Simulation summary

Compound  Symmetry  Method  Remark  Largest spin moment on one atom [μB]  measured
TaMo3S5Se3  P3m1  LDA  doubtful  0.000  -
La8Mn4O17  C2, no. 5  r²SCAN  -  4.370  -
GdNaInHg  P4/nmm, no. 129  GGA-PBE  -  6.984  -
Ba2MnMoO6  I4/mmm, no. 139  LDA  not the ground state  4.090  Ba2MnMoO6 (Fm-3m): ordered moment = 3.87 μB (for Mn, 1.5 K, neutron powder diffraction)